In experiments on bulk Cs2SnCl6 (vacancy-ordered double perovskite, Fm-3m), the band gap is 3.9 eV.
Task: estimate the DFT (PBEsol) result for a (1 1 1) slab of vacancy-ordered double perovskite cesium hexachlorostannate(IV) (d<sub>slab</sub> = 11.9 Å).
Answer: calculated band gap 2.8 eV

Q: What does DFT-LDA give for Pd substituting for Ni in TiNiSi2 [P4/mmm] (25% Pd)?
A: The density of states within about 0.4 eV of the Fermi level is 0.485 states/eV per atom.

Task: estimate the SevenNet-0 (machine-learned potential) result for a neutral In vacancy (next to 3 As and 1 P) in In2Ga2PAs3 [R3m] (32-atom cell, from the pure elements).
Answer: formation energy 1.9 eV

Task: estimate the DFT (PBEsol) result for a (1 1 0) slab of Heusler Ru<sub>2</sub>FeSi (d<sub>slab</sub> = 6.3 Å).
Answer: work function 4.7 eV

Task: estimate the DFT (PBEsol) result for neutral Al on the Ni site in trigonal TiNi<sub>2</sub>Al<sub>3</sub> [P-3m1, No. 164] (cell size N<sub>atoms</sub> = 24).
Answer: density of states within about 0.4 eV of the Fermi level 0.695 states/eV per atom

Task: estimate the r2SCAN meta-GGA result for triclinic ZrGe<sub>2</sub>Si<sub>3</sub>O<sub>12</sub> [P1, No. 1].
Answer: static dielectric constant 6

In experiments on TiO2 (rutile, P42/mnm), the mean surface energy is 2.2 J/m² (calorimetry).
Q: What does r2SCAN meta-GGA give for a (0 0 1) slab of orthorhombic titania [Pnma, No. 62] (d<sub>slab</sub> = 4.5 Å)?
A: The surface energy is 0.9 J/m2.

Q: What does DFT (PBE) give for rhombohedral ordered In<sub>0.5</sub>Al<sub>0.5</sub>ScO<sub>3</sub> [R3, No. 146] (remark: doubtful: it includes the strain energy of another functional's geometry)?
A: The energy of mixing from InSc3O6 and InAl3O6 in the R3 structure is 14.17 meV/atom.

Experimentally, Sn (Fd-3m) has a volume of 34.19 Å³/atom (diffraction).
Q: What does r2SCAN meta-GGA give for alpha-Sn [Fd-3m]?
A: The volume is 35 Å³/atom.

Task: estimate the optB88-vdW result for a (1 0 1) slab of tetragonal NaGaSe<sub>2</sub> [I4/mcm, No. 140] (d<sub>slab</sub> = 4.9 Å).
Answer: calculated band gap 2.1 eV

Q: What does r2SCAN meta-GGA give for the (110) surface of TiAg [P4/nmm] (4.0 Å film)?
A: The density of states within about 0.2 eV of the Fermi level is 1.185 states/eV per atom.

Experiment gives bulk BiTeCl (polar hexagonal layered, P63mc) a band gap of 0.7 eV (optical spectroscopy).
Task: estimate the DFT-LDA result for a sheet of BiTeCl [P63mc] (4 layers).
Answer: calculated band gap 0.0 eV

Task: estimate the r2SCAN meta-GGA result for Cu substituting for Ni in TiNiSi4 [P4/mmm] (1 in 4).
Answer: lattice constant a 3.557 Å, lattice constant c 6.949 Å, mean distance from the doped site to its 8 nearest neighbours 2.392 Å and change in volume per atom 0.656 %

Task: estimate the DFT (PBE) result for the (110) surface of Ti2HfCN2 [I4/mmm] (4.4 Å film).
Answer: density of states within about 0.2 eV of the Fermi level 0.494 states/eV per atom

Task: estimate the DFT (PBEsol) result for TiTaNbAl9 [Cm].
Answer: volume 16 Å³/atom

Q: What does r2SCAN meta-GGA give for Sc8Al7Au [I4/mmm] (close pair)?
A: The shortest distance between the two Au atoms is 3.960 Å.

Q: What does DFT-LDA give for hexagonal MgMn<sub>6</sub>Ga<sub>3</sub>As<sub>3</sub> [P-6m2, No. 187]?
A: The density of states within about 0.4 eV of the Fermi level is 0.714 states/eV per atom, the spin polarisation near the Fermi level is 6.89 % and the largest spin moment on one atom is 1.951 μB.

Q: What does DFT-LDA give for a (1 1 1) slab of α-calcium fluoride (d<sub>slab</sub> = 18.8 Å)?
A: The electron affinity is 1.7 eV.

Q: What does DFT (PBEsol) give for cubic ordered KI<sub>0.75</sub>Cl<sub>0.25</sub> [Pm-3m, No. 221]?
A: The bulk modulus is 13 GPa.

Q: What does DFT (PBEsol) give for tetragonal HfZr<sub>2</sub>TaO<sub>8</sub> [I-42m, No. 121]?
A: The density is 8.500 g/cm³, the mean distance to the nearest neighbour is 2.041 Å, the lattice constant a is 5.055 Å, the lattice constant c is 10.24 Å, the mean distance from Zr to its 4 nearest neighbours is 2.078 Å and the mean distance from Ta to its 4 nearest neighbours is 1.980 Å.

Task: estimate the DFT (PBE) result for tetragonal ordered Hf<sub>0.5</sub>Ti<sub>0.5</sub>Si<sub>0.5</sub>Ge<sub>0.5</sub>O<sub>4</sub> [I-4m2, No. 119].
Answer: hole mass (harmonic mean over directions) 2.219 m_e, shear modulus (Hill average) 92.18 GPa, Young's modulus (Hill average) 241.1 GPa, elastic constant C11 358.7 GPa, elastic constant C12 93.89 GPa and elastic constant C13 149.7 GPa

When MoN (phase not stated) is measured, the work function is 5.33 eV (capacitor top electrode material).
Q: What does DFT (PBEsol) give for a (11-20) slab of delta1-molybdenum mononitride (d<sub>slab</sub> = 7.1 Å)?
A: The work function is 4.4 eV.

Task: estimate the BLYP result for the (10-10) surface of YAl2N3 [P-3m1] (5.4 Å film) (remark: doubtful: it includes the strain energy of another functional's geometry).
Answer: surface energy 2.2 J/m2

In the lab, SiS2 (Ibam) shows a volume of 24.96 Å³/atom (diffraction).
Q: What does PET-OMAD-S+D3(BJ) (machine-learned potential) give for orthorhombic silicon disulfide?
A: The volume is 22 Å³/atom.